crystal & space group & system & experimental value & method & remark & result \\
\hline
CaC2-type barium peroxide & - & +1.5% [001] uniaxial strain & unstrained BaO2 (I4/mmm): highest zone-centre phonon = 843 cm⁻¹ (powder, Raman) & r2SCAN+D3(BJ)-ATM & without LO-TO splitting & maximum zone-center phonon frequency (no LO-TO splitting) 900 cm⁻¹ \\
cubic GaCsH$_4$ & F$\bar{4}$3m & - & - & r2SCAN+D4 & - & minimum optical phonon frequency ω$_{min}$ at the Γ point (imaginary modes negative) 77.25 cm⁻¹; direction-averaged optical dielectric constant 2.527; directionally averaged long-wavelength refractive index 1.590; optical birefringence (extraordinary minus ordinary) 0.000 \\
InAl2BN4 & P-42m & - & - & DFT-r2SCAN & - & a 4.381 Å; unit-cell parameter c 4.273 Å; mass density 4.771 g/cm^3; mean NN distance 1.778 Å; smallest first-neighbour distance of boron 1.663 Å; maximum first-shell B–neighbour separation r$_{max}$ 1.663 Å \\
cubic ZnNiPtHf & F$\bar{4}$3m & (111) biaxial strain, ε$_∥$ = +2%, ε$_⊥$ = 0 & - & DFT (LDA) & - & DOS within ~0.2 eV of E$_F$ 0.572 states/eV per atom; average electron speed at the Fermi level 5.062 10⁵ m/s; E$_{strain}$ 14.86 meV/atom; average in-plane stress (tensile positive) 7.880 GPa \\